Simulation summary

When Ag2CO3 (P21/m) is measured, the volume is 12.57 Å³/atom (diffraction). Within DFT-PBE, silver carbonate (Ag2CO3) (C2/m) is found to have a volume of 13.7 Å³ per atom.
Within DFT-PBE, Na2NbPO6 (R32) is found to have a volume of 15.2 Å³ per atom.